Simulation summary

When trigonal SbS in P-3m1 ((0001) plane strained biaxially by +1%) is calculated with PET-OMat-S+D3(BJ) (machine-learned potential), the volume is 25 Å³/atom.
When CdHgZn2S3Se in Cm is calculated with PET-OMat-S (machine-learned potential), the volume is 24 Å³/atom.
When tetragonal intermetallic Nb₈Re in I4/mmm (external pressure of 8 GPa) is calculated with GFN1-xTB (tight binding), the volume is 17 Å³/atom.
When orthorhombic yttrium germanide Y₃Ge₇ in Cmmm ((001) plane strained biaxially by +1.2%) is calculated with DFT-PBEsol, the volume is 20 Å³/atom.
We ran SevenNet-0 (machine-learned potential) on rhombohedral In₅N₂P₂Sb in R3m and found that its volume is 23 Å³/atom.
We ran DFT-PBEsol on hexagonal lanthanum fluoride LaF₃ in P6₃/mmc (uniaxially strained by -2% along [0001]) and found that its volume is 13 Å³/atom. Experimentally, unstrained LaF3 (P63/mmc) has a volume of 13.70 Å³/atom (diffraction).
We ran DFT-PBEsol on monoclinic ruthenium hafnium carbide Ru₂Hf₂C₃ in C2/m and found that its volume is 12 Å³/atom.
When rhombohedral lanthanum nickel oxide LaNiO₃ in R-3c (uniaxially strained by -1.2% along [1-100]) is calculated with DFT (r2SCAN) (remark: doubtful: the cells may differ in a second way, such as a distortion that only some of them made, so their differences needn't come from the stated change), the volume is 11 Å³/atom. Measurements on unstrained LaNiO3 (R-3c) find a volume of 11.25 Å³/atom (diffraction).
When MgAsP in Pna21 is calculated with DFT-PBEsol, the volume is 25 Å³/atom.
We ran rev-vdW-DF2 on monoclinic ordered In₀.₇₅Ga₀.₂₅S in Cm ((100) plane strained biaxially by +2%) and found that its volume is 26 Å³/atom.
When Ru5CoNi2 in I4/mmm (at 8 GPa) is calculated with DFT (r2SCAN), the volume is 12 Å³/atom.
We ran DFT (LDA) on FeRh3Ni3 in I4mm and found that its volume is 12 Å³/atom.
We ran PET-OMAD-S (machine-learned potential) on triclinic Au₂C₃S₃ in P-1 and found that its volume is 18 Å³/atom.
When hexagonal intermetallic SrAg₂Sn₃ in P6/mmm is calculated with DFT-PBEsol, the volume is 26 Å³/atom.
We ran vdW-DF3-opt1 on trigonal MoTaSi₂C₄ in P3m1 and found that its volume is 12 Å³/atom.
When tetragonal Sc₄Ge₂N in I4/mmm is calculated with DFT (r2SCAN), the volume is 18 Å³/atom.
We ran DFT (r2SCAN) on orthorhombic Sn₄ZnAlIn₄Mg₂ in I222 ((010) plane strained biaxially by -1.5%) and found that its volume is 24 Å³/atom.
When tetragonal Ti₄CN in I-4m2 is calculated with DFT (r2SCAN), the volume is 13 Å³/atom.
When trigonal La₂CCl₂ in P-3m1 is calculated with MACE-MPA-0+D3(BJ) (machine-learned potential), the volume is 25 Å³/atom.
When monoclinic gadolinium manganese oxide Gd₂Mn₂O₇ in C2/m (uniaxially strained by -2.4% along [100]) is calculated with DFT (r2SCAN), the volume is 15 Å³/atom.
When tetragonal ordered Hf₀.₂₅Zr₀.₂₅Ti₀.₅PdCuAl in I-42m is calculated with DFT (r2SCAN), the volume is 15 Å³/atom.
We ran SOGGA on trigonal ordered Cd₀.₁₂₅Hg₀.₃₇₅Zn₀.₅Te in P3m1 and found that its volume is 31 Å³/atom.
When ZrTiS4 in P2/m is calculated with HSE06+D3, the volume is 21 Å³/atom.
We ran DFT-PBEsol on cubic BaTiO3 in Pm-3m (-1.6% biaxial strain in the (001) plane) and found that its volume is 12 Å³/atom. In experiments on unstrained BaTiO3 (Pm-3m), the volume is 12.87 Å³/atom (diffraction).